Simulation summary

r²SCAN+U predicts that Li5Fe2O7 [C2/c] has a volume of 8.3 Å³ per atom.

r²SCAN predicts that RbLu₂OF₅ [#119] has a volume of 14.6 Å³ per atom.

rev-vdW-DF2 predicts that PdTeI [#131] has a volume of 29.5 Å³ per atom.

r²SCAN+U+rVV10 gives LiMnF₄ [#14] a volume of 10.7 Å³ per atom.

GGA-PBE gives Rb₂CuMnCl₆ [#139] a volume of 26.6 Å³ per atom.

r²SCAN predicts that Zr₃Ti₃RuZn₂ [#189] has a volume of 18.3 Å³ per atom.

r²SCAN+U gives Ca₂MnFe₂O₈ [#5] a volume of 11.7 Å³ per atom.

GGA-PBE predicts that Mg2NiGe [I4/mmm] has a volume of 16.2 Å³ per atom.

r²SCAN+rVV10 gives CaCuAs [#194] a volume of 19.7 Å³ per atom.

r²SCAN gives NdMn2Ge2 [I4/mmm] a volume of 19.0 Å³ per atom.

GGA-PBE gives NaNiFeF₆ [#146] a volume of 13.1 Å³ per atom.

r²SCAN gives Th₂Co₁₄Ni₃ [#166] a volume of 12.8 Å³ per atom.

r²SCAN gives Fe₄ZrN₅ [#156] a volume of 11.4 Å³ per atom.

GGA-PBE gives La₂CH₂ [#164] a volume of 17.7 Å³ per atom.

r²SCAN gives Rb2HgS2 [I4/mmm] a volume of 38.0 Å³ per atom.

r²SCAN0 gives LiCl [#216] a volume of 20.2 Å³ per atom. Measurements on LiCl (Fm-3m) find a volume of 17.00 Å³/atom (diffraction).

r²SCAN predicts that CeCoNiAl [#186] has a volume of 16.9 Å³ per atom.

HSEsol gives LaOBr [#129] a volume of 20.8 Å³ per atom. In the lab, it shows a volume of 21.31 Å³/atom (diffraction).

HSE06 gives BeSiF₆ [#148] a volume of 9.5 Å³ per atom.

GGA-PBEsol gives NaLuO₂ [#166] a volume of 13.0 Å³ per atom.

r²SCAN+D4 predicts that S₃Cl [#2] has a volume of 26.1 Å³ per atom.

r²SCAN+rVV10 predicts that Tl₂HgO₂ [#164] has a volume of 22.4 Å³ per atom.

r²SCAN+U predicts that KFePO4 [P-1] has a volume of 14.1 Å³ per atom.

r²SCAN+rVV10 predicts that HgCl [#63] has a volume of 26.4 Å³ per atom. As measured, HgCl (I4/mmm) has a volume of 27.35 Å³/atom (diffraction).